Q: What does DFT-PBEsol give for rock-salt barium monoselenide [Fm-3m]?
A: The unit-cell parameter a is 6.550 angstrom, the density is 5.112 g/cc, the mean NN distance is 3.275 angstrom and the mean interatomic distance between selenium and its 6 nearest neighbouring atoms is 3.275 angstrom.
In experiments on it, a = 6.6 Å (cubic, 298 K) and the density is 5.02 g/cm³ (B1).

Q: What does DFT-r2SCAN give for RuO2 [P42/mnm]?
A: The unit-cell parameter a is 4.480 angstrom, the length of lattice vector c is 3.107 angstrom, the density is 7.087 g/cc and the mean NN distance is 1.934 angstrom.
Experiment gives it a = 4.51, c = 3.11 Å (tetragonal) and a density of 6.97 g/cm³ (rutile).

Q: What does DFT-r2SCAN give for WSiC2 [P-4m2]?
A: The unit-cell parameter a is 3.150 angstrom, the length of lattice vector c is 4.755 angstrom, the density is 8.302 g/cc and the mean NN distance is 1.945 angstrom.

Task: estimate the DFT-PBEsol result for AlB2-type niobium diboride [P6/mmm].
Answer: unit-cell parameter a 3.094 angstrom, length of lattice vector c 3.291 angstrom, density 6.970 g/cc, mean NN distance 2.000 angstrom and mean interatomic distance between niobium and its 12 nearest neighbouring atoms 2.429 angstrom
Experiment gives it a = 3.089, c = 3.3 Å (ε, AlB2 type) and a density of 7000 kg/m³ (hexagonal).

Task: estimate the DFT-PBEsol result for 2H-carborundum (uniaxial strain ε = +1.2% along [0001]).
Answer: unit-cell parameter a 3.074 angstrom, length of lattice vector c 5.111 angstrom, density 3.183 g/cc, mean NN distance 1.887 angstrom, shortest C–neighbor distance in the first coordination shell 1.887 angstrom and maximum first-shell C–neighbour separation r_max 1.914 angstrom
In the lab, unstrained SiC (2H, P63mc) shows a = 3.08 Å (approximate value). In the lab, unstrained SiC (α (2H), P63mc) shows a density of 3.18 g/cm³ (single crystal, whiskers).

Q: What does DFT-PBEsol give for NaCl-type barium monosulfide?
A: The unit-cell parameter a is 6.331 angstrom, the density is 4.434 g/cc, the mean NN distance is 3.165 angstrom and the mean interatomic distance between barium and its 6 nearest neighbouring atoms is 3.165 angstrom.
Measurements on BaS (Fm-3m) find a = 6.388 Å (NaCl type, 294 K) and a density of 4.25 g/cm³.

Q: What does DFT-PBEsol give for AlB2-type scandium diboride (at 20 GPa)?
A: The unit-cell parameter a is 3.049 angstrom, the length of lattice vector c is 3.372 angstrom, the density is 4.072 g/cc, the mean NN distance is 1.986 angstrom, the shortest B–neighbor distance in the first coordination shell is 1.760 angstrom and the maximum first-shell B–neighbour separation r_max is 1.760 angstrom.
Experiment gives ScB2 (AlB2 type, P6/mmm) at ambient pressure a = 3.146, c = 3.517 Å. Experiment gives ScB2 (hexagonal, P6/mmm) at ambient pressure a density of 3.67 g/cm³ (theoretical density).

Q: What does DFT-PBEsol give for delta′-niobium(III) nitride (biaxial ε∥ = +1.2%, (0001) plane)?
A: The unit-cell parameter a is 2.994 angstrom, the length of lattice vector c is 5.473 angstrom, the density is 8.358 g/cc, the mean NN distance is 2.204 angstrom, the shortest N–neighbor distance in the first coordination shell is 2.204 angstrom and the maximum first-shell N–neighbour separation r_max is 2.204 angstrom.
Measurements on unstrained NbN (hexagonal) find a density of 8.43 g/cm³. Measurements on unstrained NbN (δ (NbN II), hexagonal, P63/mmc) find a = 2.968, c = 5.535 Å (X-ray powder diffraction).

Q: What does DFT-PBEsol give for tetragonal platinous sulfide (at 7.5 GPa)?
A: The unit-cell parameter a is 3.383 angstrom, the length of lattice vector c is 6.078 angstrom, the density is 10.84 g/cc, the mean NN distance is 2.274 angstrom, the shortest S–neighbor distance in the first coordination shell is 2.274 angstrom and the maximum first-shell S–neighbour separation r_max is 2.274 angstrom.
In the lab, PtS (cooperite, P42/mmc) at ambient pressure shows a = 3.47, c = 6.1 Å and a density of 10.254 g/cm³ (X-ray).

Task: estimate the DFT-PBEsol result for Ru2Al3 [I4/mmm].
Answer: unit-cell parameter a 3.072 angstrom, length of lattice vector c 14.27 angstrom, density 6.984 g/cc and mean NN distance 2.538 angstrom

Q: What does DFT-PBEsol give for 2H-LiNbS2?
A: The unit-cell parameter a is 3.329 angstrom, the length of lattice vector c is 12.80 angstrom, the density is 4.435 g/cc, the mean NN distance is 2.489 angstrom, the shortest Nb–neighbor distance in the first coordination shell is 2.478 angstrom and the maximum first-shell Nb–neighbour separation r_max is 2.478 angstrom.
In the lab, it shows a = 3.331, c = 12.9 Å (diffraction).

Q: What does DFT-PBEsol give for GaB2N2P [I-4m2]?
A: The unit-cell parameter a is 2.975 angstrom, the length of lattice vector c is 12.94 angstrom, the density is 4.359 g/cc, the mean NN distance is 1.772 angstrom, the shortest P–neighbor distance in the first coordination shell is 1.907 angstrom and the maximum first-shell P–neighbour separation r_max is 1.907 angstrom.